Simulation summary

rhombohedral NiTe (R-3m, #166), isolated sheet, layer number N = 1
functional: DFT-LDA
density of electronic states g(E) within roughly 0.2 eV on either side of the Fermi level: 0.801 states/eV per atom

(101) tetragonal NiRuSi4 surface (P4/mmm, #123), t_film = 9.6 Å
functional: DFT (PBE)
density of electronic states g(E) within roughly 0.2 eV on either side of the Fermi level: 0.541 states/eV per atom

In (I4/mmm), (110) surface, 21.9 Å film
functional: DFT (PBEsol)
remark: doubtful
density of electronic states g(E) within roughly 0.2 eV on either side of the Fermi level: 0.530 states/eV per atom

FeNiB2 (P21/m), (010) surface, 9.1 Å film
functional: r2SCAN meta-GGA
remark: doubtful
density of electronic states g(E) within roughly 0.2 eV on either side of the Fermi level: 0.382 states/eV per atom

W2Mo (I4/mmm)
functional: optB88-vdW
density of electronic states g(E) within roughly 0.2 eV on either side of the Fermi level: 0.537 states/eV per atom

(001) alpha-C2La surface, t_film = 16.3 Å
functional: WC
density of electronic states g(E) within roughly 0.2 eV on either side of the Fermi level: 0.378 states/eV per atom

tetragonal CsMn2P2 (I4/mmm, #139)
functional: SCAN
density of electronic states g(E) within roughly 0.2 eV on either side of the Fermi level: 0.496 states/eV per atom
near-E_F spin polarization: -39.52 %
largest on-site spin moment: 2.237 μ_B
measured: ordered moment = 2.94 μB (for Mn, 3.5 K, neutron powder diffraction)

(11-20) rhombohedral CNVW surface (R3m, #160), t_film = 7.6 Å
functional: DFT (PBEsol)
density of electronic states g(E) within roughly 0.2 eV on either side of the Fermi level: 0.606 states/eV per atom

(111) L12 AuCu3 surface (Pm-3m, #221), t_film = 8.6 Å
functional: rSCAN
density of electronic states g(E) within roughly 0.2 eV on either side of the Fermi level: 0.292 states/eV per atom

L10 CoPt
functional: DFT (PBE)
density of electronic states g(E) within roughly 0.2 eV on either side of the Fermi level: 1.097 states/eV per atom
mean Fermi speed: 3.927 10⁵ m/s
near-E_F spin polarization: -64.29 %
largest on-site spin moment: 1.850 μ_B
measured: ordered moment = 1.7 μB (for Co, on a powder)

(11-20) hexagonal MoRu surface (P-6m2, #187), t_film = 9.6 Å
functional: DFT (PBEsol)
density of electronic states g(E) within roughly 0.2 eV on either side of the Fermi level: 1.027 states/eV per atom

Au3In (Pmmn), (100) surface, 9.4 Å film
functional: DFT (PBEsol)
density of electronic states g(E) within roughly 0.2 eV on either side of the Fermi level: 0.405 states/eV per atom